1. VOBr (vanadium(III) oxybromide) (Pmmn): PBE+D3(BJ) cell volume per atom 18 A^3/atom; vs experimental value: volume = 17.92 Å³/atom (diffraction)
2. PdNiSi₂ (P2₁): GGA-PBE (remark: doubtful: it includes the strain energy of another functional's geometry) E_f -0.3 eV per atom
3. Na₂Cu₂TeO₆ (C2/m), neutral Na(Cu), calculated in a cell of 33 atoms: GGA-PBEsol mean radial shift ⟨Δr⟩ of the defect's first neighbours (negative if inward) 0.234 angstrom, maximum host-atom displacement 0.299 angstrom
4. ZnCd3S4 (P-43m), neutral Zn vacancy, 32-atom cell, from the pure elements: GGA-PBEsol E_form 4.3 eV
5. 10H-PbI2 (P3m1), sheet, 1 layer: PBE+D3(BJ) IP 6.3 eV
6. NiFe(101̄0) (R3̄m), 5.7-Å-thick slab: GGA-PBEsol total magnetic moment per atom 1.8 Bohr magnetons per atom
7. AlAg₃ (Pm3̄m): optB88-vdW Debye temperature derived from elastic moduli 224.9 K
8. CsB₃C₅ (Amm2): GGA-PBEsol a-axis lattice constant 6.049 angstrom, cell length b 4.909 angstrom, lattice parameter c 9.537 angstrom